Simulation summary

## Cs2AgBiCl6 in I4/m
PBEsol results
V/N: 30.4 Å3/atom
expt.: Cs2AgBiCl6 (Fm-3m): volume = 31.43 Å³/atom (293 K, diffraction)

## HfTiZrNi4Si4 in Imm2, no. 44
vdW-DF2 results
V/N: 14.6 Å3/atom

## Ca3YZr2N6 in C2/m, no. 12
PET-MAD-S 1.6 (machine-learned potential) results
V/N: 13.8 Å3/atom

## Nb5VIrAu in Pmm2, no. 25
PET-OMat-S (machine-learned potential) results
V/N: 17.1 Å3/atom

## Zr4Os in P-1, no. 2
HSE06 results
V/N: 20.8 Å3/atom

## PtAg3HgCu3 in Pmmm, no. 47
r2SCAN results
V/N: 15.3 Å3/atom

## EuZnAl3 in F222, no. 22
HSE06 results
V/N: 21.0 Å3/atom

## Mg3ScNi4 in P4/mmm
r2SCAN results
V/N: 14.2 Å3/atom